| crystal | space group | system | functional | remark | result | experimental value |
|---|---|---|---|---|---|---|
| SiTi | Fm-3m, No. 225 | -1.5% (001) biaxial strain | PET-MAD-S 1.6 (machine-learned potential) | - | lowest zone-center optical phonon frequency (negative if imaginary) 414.8 cm^-1 | - |
| PtSiTi | F-43m, No. 216 | - | B3LYP | - | calculated lowest direct bandgap 3.010 eV | - |
| Ga3In5Pd4 | P-43m, No. 215 | - | AM05 | doubtful | electronic DOS in a window of about ±0.4 eV centered on the Fermi energy 0.346 states/eV per atom | - |
| Al4As3P | Cm, No. 8 | -2.25% biaxial strain in (001), no Poisson relaxation | PBEsol | without LO-TO splitting | highest optical phonon frequency at Γ 430 cm^-1 | - |
| In2GaAlP4 | Pmm2 | - | PBE | - | reciprocal of the direction-averaged inverse hole effective mass 0.198 m_e; Voigt–Reuss–Hill shear modulus 38.68 GPa; modulus of elasticity (Hill average) 97.73 GPa; Poisson's ratio (Hill) 0.263; empirical-model Hv 5.841 GPa | - |
| elemental potassium | Im-3m, No. 229 | - | WC | - | V/N 69.4 A^3/atom | volume = 75.62 Å³/atom (diffraction) |
| CMo2N3Ti2 | P3m1, No. 156 | - | MACE-MPA-0 (machine-learned potential) | - | E_form -0.76 eV atom⁻¹ | - |
| LiMg2 | P6_3/mmc, No. 194 | ε_[0001] = -2%, uniaxial | PBEsol | - | V/N 20.9 A^3/atom | - |
| Rb2P3 | Fmmm | - | PBE | - | K0 15 GPa | - |
| AuPtTi2 | P4/mmm, No. 123 | - | PBE | - | E_form -0.63 eV atom⁻¹ | - |
| Al8S3Se5 | P3m1, No. 156 | - | LDA | - | reciprocal of the direction-averaged inverse hole effective mass 0.443 m_e | - |
| HfKLaNbO6 | F-43m, No. 216 | - | PBEsol | - | electronic DOS in a window of about ±0.2 eV centered on the Fermi energy 0.247 states/eV per atom | - |